DFT results

| Compound | Space group | Method | Remark | V/N [A^3/atom] | experiment |
|---|---|---|---|---|---|
| α-CdSO4 | Pmn21 | DFT (PBEsol) | - | 12.3 | volume = 12.12 Å³/atom (diffraction) |
| Fe2P | P-62m | LAK | - | 12.4 | volume = 11.42 Å³/atom (85 K, diffraction) |
| europium(III) fluoride | Pnma, #62 | BEEF-vdW | - | 14.4 | volume = 12.74 Å³/atom (diffraction) |
| Re4Si7 | Cm, #8 | r²SCAN+D4 | - | 13.6 | - |
| iron(II) bromide | P-3m1, #164 | r²SCAN+U+rVV10 | - | 25.5 | volume = 25.63 Å³/atom (293 K, diffraction) |
| CoGa3 | P42/mnm, #136 | r²SCAN-L | - | 15.5 | volume = 15.33 Å³/atom (diffraction) |
| TlAsSe2 | P21/c | SCAN | - | 28.5 | volume = 27.29 Å³/atom (293 K, diffraction) |
| wolframite-type magnesium molybdate | P2/c, #13 | revPBE | - | 11.5 | MgMoO4 (C2/m): volume = 13.23 Å³/atom (293 K, diffraction) |
| antifluorite sodium telluride | - | PET-OMATPES (a learned potential that was trained on r²SCAN), at its own relaxed structure and not DFT's | - | 32.0 | volume = 32.42 Å³/atom (diffraction) |
| filled skutterudite PrFe4P12 | - | vdW-DF-cx | - | 13.8 | volume = 14.03 Å³/atom (diffraction) |
| AgPd(IO3)3 | P-1, #2 | B3LYP | it relaxed far from the starting structure | 18.3 | volume = 15.61 Å³/atom (173 K, diffraction) |
| EuGa2Se4 | Fddd | r²SCAN+rVV10 | - | 25.9 | volume = 26.18 Å³/atom (diffraction) |
| Li2MoO3(TeO3) | P21/c, #14 | BLYP | - | 13.3 | volume = 12.17 Å³/atom (293 K, diffraction) |
| Sc3CrO6 | R-3, #148 | r²SCAN+U | - | 11.4 | - |
| alpha-uranium disilicide | - | RPBE | - | 18.5 | volume = 18.14 Å³/atom (diffraction) |
| orthorhombic palladium monogermanide | - | DFT (PBEsol) | - | 15.8 | volume = 15.75 Å³/atom (diffraction) |
| strontium thiogallate | Fddd, #70 | vdW-DF-cx | - | 23.0 | - |
| CeRh3 | Pm-3m | r²SCAN0 | - | 15.9 | volume = 16.28 Å³/atom (diffraction) |
| K3Nb2AsSe11 | Cc, #9 | DFT (PBE) | - | 30.0 | volume = 27.76 Å³/atom (diffraction) |
| barite-type barium chromate | - | r²SCANh | - | 15.3 | volume = 15.38 Å³/atom (diffraction) |
| orthorhombic ruthenium sesquisilicide | - | MS2 | - | 13.6 | volume = 13.45 Å³/atom (diffraction) |
| NbIr | P4/mmm, #123 | OFR2 | - | 15.7 | volume = 15.67 Å³/atom (diffraction) |
| alpha-quartz GeO2 | P3121 | RPBE | - | 15.1 | volume = 13.54 Å³/atom (298 K, diffraction) |
| IrGe | Pnma, #62 | r2SCAN meta-GGA | - | 15.7 | volume = 15.37 Å³/atom (diffraction) |